{"formula": "Nb-W compound Nb₂W₅", "sg": "C2/m, no. 12", "case": "(001)-oriented surface, slab thickness = 5.2 Å", "xc": "DFT-r2SCAN", "work function [eV]": 3.98}
{"formula": "YScInN₃ (yttrium scandium indium nitride)", "sg": "Imm2, no. 44", "case": "(010)-oriented surface, slab thickness = 4.7 Å", "xc": "DFT (LDA)", "ionization potential [eV]": 3.95}
{"formula": "cubic Si₂Sr(001) surface", "case": "slab thickness = 6.6 Å", "xc": "DFT-r2SCAN", "work function [eV]": 3.41}
{"formula": "C₂NbSi", "sg": "P3m1, no. 156", "case": "molybdenum incorporated on the niobium sublattice (Mo(Nb)) (site 2 of 2), substitution level 1/8", "xc": "DFT (LDA)", "remark": "doubtful: it includes the strain energy of another functional's geometry", "substitution energy [eV]": 0.46}
{"formula": "Li2CP2", "sg": "Fmmm", "xc": "HSE06@PBE", "calculated band gap [eV]": 1.48}
{"formula": "Al2In3GaTe2Se4", "case": "sheet", "xc": "DFT-PBEsol", "hole mass (harmonic mean over directions) [m_e]": 0.243, "energy of mixing from In5GaTe2Se4 and Al5GaTe2Se4 as such sheets [meV/atom]": 2.290}
{"formula": "MoN (molybdenum nitride)", "sg": "I4/mmm, no. 139", "case": "(110)-oriented surface, slab thickness = 8.0 Å", "xc": "DFT-PBEsol", "work function [eV]": 3.92, "measured": "MoN (phase not stated): work function 5.33 eV (capacitor top electrode material)"}
{"formula": "Cs₄O₆SeW", "sg": "P3, no. 143", "case": "neutral vacant cesium site (Va(Cs)) (site 1 of 4), pure-element reservoirs, 36-atom supercell", "xc": "DFT-PBE", "remark": "doubtful: it includes the strain energy of another functional's geometry", "defect formation energy [eV]": 3.00}
{"formula": "ordered Mg₀.₅Zn₀.₅O", "sg": "Pmmn, no. 59", "case": "nitrogen incorporated on the oxygen sublattice (N(O)) (next to 2 Mg and 4 Zn), biaxial ε∥ = -2% on (010), doping level 1/16", "xc": "SevenNet-l3i5+D3(BJ) (machine-learned potential)", "substitution energy [eV]": 4.07}
{"formula": "Cu-Ni compound Cu₃Ni", "sg": "Pm3̄m, no. 221", "xc": "AM05", "energy of formation [eV per atom]": 0.03}
{"formula": "Ti₂C (titanium carbide)", "sg": "Fd3̄m, no. 227", "xc": "DFT-PBEsol", "lattice constant a [Å]": 8.548, "density [g/cm³]": 4.583, "mean distance to the nearest neighbour [Å]": 2.088, "shortest distance between two atoms [Å]": 2.088, "measured": "a = 8.6 Å (ordered carbon vacancies, 33 at.% C)"}
{"formula": "gamma-AlTi(110) surface", "case": "slab thickness = 11.9 Å", "xc": "EAM (force field)", "surface energy [J/m²]": 1.18}
{"formula": "stishovite (SiO2)", "sg": "P42/mnm", "xc": "DFT-PBE", "volume [Å³ per atom]": 8.0, "measured": "volume 7.75 Å³/atom (diffraction)"}
{"formula": "Sc₂InN₃ (scandium indium nitride)", "sg": "P3̄m1, no. 164", "case": "neutral nitrogen interstitial (Nᵢ), +3% equibiaxial strain in (0001) ∥ cubic {111}, supercell size: 24 atoms", "xc": "DFT-r2SCAN", "net spin moment of the cell [μB]": 1, "largest spin moment on one atom [μB]": 0.187}
{"formula": "Li-Hg compound LiHg₃", "sg": "P6₃/mmc, no. 194", "case": "neutral vacant lithium site (Va(Li)), 24-atom supercell", "xc": "DFT-r2SCAN", "remark": "doubtful", "density of states within about 0.4 eV of the Fermi level [states/eV per atom]": 0.268}
{"formula": "TiMoN2", "sg": "P-3m1", "xc": "DFT-PBEsol", "density of states within about 0.2 eV of the Fermi level [states/eV per atom]": 0.269, "mean Fermi velocity [10⁵ m/s]": 3.680, "shear modulus (Hill average) [GPa]": 228.0, "Young's modulus (Hill average) [GPa]": 557.6, "elastic constant C11 [GPa]": 558.6, "elastic constant C12 [GPa]": 199.5}
{"formula": "SrAuSi3", "sg": "I4mm", "xc": "DFT (LDA)", "density of states within about 0.2 eV of the Fermi level [states/eV per atom]": 0.251}
{"formula": "rock-salt PbSe", "sg": "Fm-3m", "case": "(110) surface, 6.6 Å film", "xc": "CHGNet 0.3.0 (machine-learned potential)", "surface energy [J/m²]": 0.21}
{"formula": "W(111) surface", "case": "slab thickness = 6.4 Å", "xc": "DFT-PBEsol", "mean distance to the nearest neighbour [Å]": 2.618, "distance between the film's outermost nuclei [Å]": 5.053, "shortest distance between two atoms [Å]": 2.527}
{"formula": "AsGe₂SbTe₅", "sg": "P3m1, no. 156", "case": "neutral antimony-on-arsenic antisite (Sb(As)), pure-element reservoirs, 36-atom supercell", "xc": "DFT (LDA)", "remark": "doubtful: it includes the strain energy of another functional's geometry", "defect formation energy [eV]": -0.43}
{"formula": "BC8 Si(110) surface", "case": "hydrogen-terminated film, 7.0 Å thick", "xc": "WC", "electron affinity [eV]": 3.57}
{"formula": "In-Ga-Bi compound InGa₂Bi₃", "sg": "P3m1, no. 156", "xc": "DFT-PBE", "density of states within about 0.4 eV of the Fermi level [states/eV per atom]": 0.161}
{"formula": "rock-salt MgS(001) surface", "sg": "Fm3̄m, no. 225", "case": "slab thickness = 5.2 Å", "xc": "DFT-PBEsol", "surface energy [J/m²]": 0.45}
{"formula": "ordered GaSe₀.₅S₀.₅", "sg": "C2/m, no. 12", "case": "atomically thin sheet, 2-layer stack", "xc": "HSE06@PBE", "ionization potential [eV]": 6.09}